First-principles data

formula & symmetry & case & experimental value & method & remark & result \\
\hline
Tb(SO$_3$)Cl & Pnma & - & - & HSE06 & 4f levels left out & computed smallest direct band-gap energy E$_g$,dir 6.40 eV \\
wolframite-type nickel molybdate & - & - & NiMoO4 (C2/m): formation enthalpy = -251.3 kcal/mol (298 K) & r2SCAN & - & enthalpy of formation -1.84 eV/atom \\
YTi$_4$N$_5$ & Immm & - & - & r2SCAN & - & enthalpy of formation -1.81 eV/atom \\
LaMg$_3$Sb$_3$ & R$\bar{3}$ & - & - & r2SCAN+rVV10 & - & density 4.44 g/cm3; energy above the lowest-energy combination of other phases -1 meV/atom; cohesive energy per atom 3.37 eV/atom \\
indium tantalate (InTaO$_4$) & C2/m & - & InTaO4 (P2/c): volume = 11.98 Å³/atom (diffraction) & HSE06 & - & average volume per atom 14.2 Å^3/atom \\
(110)-oriented chalcopyrite silver aluminium selenide surface & - & - & - & r2SCAN+rVV10 & - & E$_{vac}$ − E$_{VBM}$ 6.11 eV \\
KLu$_2$CuS$_4$ & Cmcm & - & - & r2SCAN & - & density 5.57 g/cm3; energy above the lowest-energy combination of other phases -13 meV/atom; cohesive energy per atom 5.02 eV/atom \\
(012)-oriented Rb$_2$AgNbS$_4$ surface & Fddd & - & - & r2SCAN+rVV10 & - & surface energy per unit area 0.27 J/m2 \\
Cu15Ge4 & I-43d & (110) surface & - & PBEsol & - & surface energy per unit area 1.46 J/m2 \\
Ti$_3$Al$_3$C$_5$ & P6$_3$/mmc & - & - & r2SCAN & - & average volume per atom 10.6 Å^3/atom \\
Li$_3$AlSiO$_5$ & Pna2$_1$ & - & - & r2SCAN & - & density 2.63 g/cm3; energy above the lowest-energy combination of other phases -9 meV/atom; cohesive energy per atom 5.56 eV/atom \\
wurtz-stannite Ag$_2$HgGeS$_4$ & Pmn2$_1$ & - & - & r2SCAN & - & average volume per atom 23.1 Å^3/atom \\